Calculations on TaMoIrCo5 (Amm2) (+2% biaxial strain in the (001) plane) with SevenNet-0 (machine-learned potential) yield an atomic volume of 12.6 A^3/atom.
Calculations on a sheet of Pb2SeTe with rev-vdW-DF2 yield a conduction band minimum below the vacuum level of 3.71 eV.
With DFT (PBE), we obtain for AgSi2 (I4/mcm) (on the lattice of CuSi2) a density of states within about 0.2 eV of the Fermi energy of 0.420 states/eV per atom.
With DFT (PBE), we obtain for cubic cobalt (Im-3m, #229) a net spin moment of 1.78 μ_B/atom. When it is measured, the saturation moment per atom is 1.41 μB (bcc).
Calculations on orthorhombic TiCoNaO4 (Pnma, #62) with PBE+U yield a largest atomic spin magnetic moment of 0.000 Bohr magnetons.
With PET-OMat-S+D3(BJ) (machine-learned potential), we obtain for trigonal zinc germanium nitride (P3m1, #156) (+2.25% biaxial strain in the (0001) plane) a total energy per atom referenced to zero strain of 12.06 meV per atom and an average of the two in-plane principal stresses (tension taken as positive) of 7.022 GPa.
Calculations on rhombohedral silver chromium diselenide (R-3m, #166) with DFT (r2SCAN) yield a net spin moment of 0.75 μ_B/atom. Experiment gives AgCrSe2 (hexagonal delafossite-type, polar R3m) a saturation moment per atom of 0.7 μB (single crystal, in a saturating field, pulsed-field magnetization).
Calculations on Mg5ZnS5Se (P2) with DFT (PBEsol) yield an average distance from the Mg site to its 4 nearest neighbors of 2.466 Å.
With rev-vdW-DF2, we obtain for trigonal WZrSnSe6 (P3m1, #156) a density of states within about 0.2 eV of the Fermi energy of 0.237 states/eV per atom.
With DFT (PBEsol), we obtain for rhombohedral SnPb4Te5 (R-3m, #166) an atomic volume of 33.0 A^3/atom.
Calculations on tetragonal AgCoLaSi2 (I-4m2, #119) with PET-OMat-S (machine-learned potential) yield a Hill shear modulus of 55.82 GPa, a Young's modulus E in the Hill approximation of 141.9 GPa, an elastic stiffness coefficient c11 of 162.8 GPa, an elastic stiffness coefficient c12 of 64.76 GPa, an elastic stiffness coefficient c13 of 80.11 GPa and an elastic stiffness coefficient c33 of 155.2 GPa.
Calculations on SiSbAsO7 (P63) (at 10 GPa) with DFT (PBE) yield a computed direct gap Eg,dir of 2.273 eV.
With DFT (PBE), we obtain for monoclinic Al4Co3 (C2/m, #12) an atomic volume of 14.1 A^3/atom.
With DFT (r2SCAN), we obtain for a sheet of ZrSnS4 (+1.6% uniaxial strain in its plane, at right angles to a shortest lattice vector) a total energy per atom referenced to zero strain of 1.810 meV per atom and a uniaxial stress (tension positive) of 0.959 N/m.
Calculations on diopside (calcium magnesium metasilicate) (C2/c, #15) with PBE0@PBE yield a computed direct gap Eg,dir of 7.537 eV.
Calculations on a freestanding sheet of germanium selenide (+0.75% uniaxial strain along a shortest lattice vector) with DFT (r2SCAN) yield a computed E_gap of 1.05 eV.
With DFT (PBEsol), we obtain for WMoGeSi3 (Amm2) an a-axis length of 4.563 Å, a b-axis lattice constant of 4.560 Å, a unit cell dimension c of 7.908 Å, a crystal density of 8.812 g cm⁻³ and a mean nearest-neighbour (NN) spacing of 2.604 Å.
Calculations on monoclinic ordered Ge0.5Si0.5O2 (P2, #3) with DFT (PBE) yield a formation energy from the elements of -2.19 eV per atom.
With DFT (PBE), we obtain for rhombohedral Sn2Rb2O3 (R-3m, #166) (on the lattice of K2Sn2O3) a mean nearest-neighbour (NN) spacing of 2.344 Å and an average distance from the Rb site to its 6 nearest neighbors of 3.030 Å.
With DFT (PBE), we obtain for monoclinic zirconium germanate (P2_1/m, #11) a formation energy from the elements of -2.37 eV per atom.
With PET-OMat-S+D3(BJ) (machine-learned potential), we obtain for hexagonal BiAgO2 (P6_3/mmc, #194) an atomic volume of 18.4 A^3/atom.
Calculations on monoclinic AlGaMn4C4 (C2/m, #12) with DFT (PBE) (remark: not the ground state) yield a crystal density of 5.760 g cm⁻³, a mean nearest-neighbour (NN) spacing of 1.924 Å, an a-axis length of 5.205 Å, a unit cell dimension c of 7.490 Å, a β angle of the conventional unit cell of 100.0 degrees and an average distance from the C site to its 2 nearest neighbors of 1.475 Å.
Calculations on Hf5Ti3N8 (C2/m) (+1.8% shear strain between [010] and [001]) with MACE-MPA-0 (machine-learned potential) yield a total energy per atom referenced to zero strain of 1.422 meV per atom and a shearing stress (τ) of 2.311 GPa.
With DFT (r2SCAN), we obtain for a freestanding sheet of NbSSe (+1% biaxial strain in its plane) (remark: without LO-TO splitting) a top zone-centre optical mode of 362 cm^-1.
With DFT-LDA, we obtain for trigonal GaIn2Sb3 (P3m1, #156) (+1% biaxial strain in the (0001) plane) an atomic volume of 32.2 A^3/atom.
With DFT (PBEsol), we obtain for cubic BiAlPb2O6 (Fm-3m, #225) an atomic volume of 12.7 A^3/atom.
With DFT (PBE), we obtain for hexagonal TaWS4 (P-6m2, #187) (remark: doubtful: it includes the strain energy of another functional's geometry) a formation energy from the elements of -0.92 eV per atom.
With PBE0, we obtain for orthorhombic PZT 50/50 (Amm2, #38) a computed E_gap of 4.35 eV.
With DFT (PBE), we obtain for trigonal ordered CdS0.5Se0.5 (P3m1, #156) (+3% uniaxial strain along [0001]) (remark: doubtful) a static dielectric constant ε0 of 11.6.
With DFT (PBEsol), we obtain for tetragonal Sn2Pb3O7 (I4/mmm, #139) (at 10 GPa) a dilatation ΔV/V of -5.987 %.
With PBE+D3(BJ), we obtain for rhombohedral zinc metastannate (R32, #155) a hole effective mass mh* harmonically averaged over directions of 1.721 mₑ.
With DFT (PBE), we obtain for O3-type sodium chromium disulfide a hole effective mass mh* harmonically averaged over directions of 2.238 mₑ and a largest atomic spin magnetic moment of 2.760 Bohr magnetons. When it is measured, the ordered moment is 2.48 μB (for Cr, powder neutron diffraction).